Simulation summary

Formula; Space group; System; Method; Remark; Result; expt.
CsRbPb2F6; #6; -; r²SCAN; -; mean atomic volume 23.6 A^3/atom; -
In2CdF4; #139; (001)-plane biaxial strain: +3.6%, cell clamped out of plane; HSE; -; theoretical energy band gap 1.83 eV; -
ordered MgS0.25Se0.75; #221; -1.5% strain applied along the [001] axis; DFT-LDA; -; mean atomic volume 18.8 A^3/atom; -
CsH2I; #59; (001) in-plane biaxial strain of +0.8%; mBEEF; -; theoretical energy band gap 5.20 eV; -
PbGeSeTe; R3m; -; r²SCAN; without LO-TO splitting; maximum zone-center phonon frequency (no LO-TO splitting) 166 1/cm; -
SrSnO3; Pm-3m; at 10 GPa; rigid-ion Morse (force field); -; mean atomic volume 12.7 A^3/atom; SrSnO3 (Pnma) at ambient pressure: volume = 13.07 Å³/atom (diffraction)
AgPtCu; P4/nmm; on the lattice of CoPtCu; GGA-PBEsol; without LO-TO splitting; maximum zone-center phonon frequency (no LO-TO splitting) 320 1/cm; -
TiSi4C5; #82; (001) in-plane biaxial strain of +3.6%; GGA-PBEsol; -; "energy difference ΔE with respect to the unstrained lattice 25.93 meV/atom; half-trace of the in-plane stress tensor (compression negative) 10.25 GPa"; -
Ga4TeSe2S; #8; -; r2SCAN+rVV10; -; mean atomic volume 25.3 A^3/atom; -
Be2Mg2SeTe3; #160; -; HSE; -; "C13 28.26 GPa; C33 104.8 GPa; C44 15.12 GPa; Poisson's ratio (Hill) 0.306; polycrystalline longitudinal elastic wave velocity v_l 4.311 km/s; shear sound speed (polycrystalline) 2.278 km/s"; -
double perovskite LiLa2NbO6; -; (001) in-plane biaxial strain of -1%; GGA-PBEsol; -; "minimum optical phonon frequency ω_min at the Γ point (imaginary modes negative) 73.00 1/cm; mean high-frequency relative permittivity 5.055; mean long-wavelength refractive index 2.248"; -
Cd2AgZn; Pm; -; GGA-PBEsol; -; compression modulus 82 GPa; -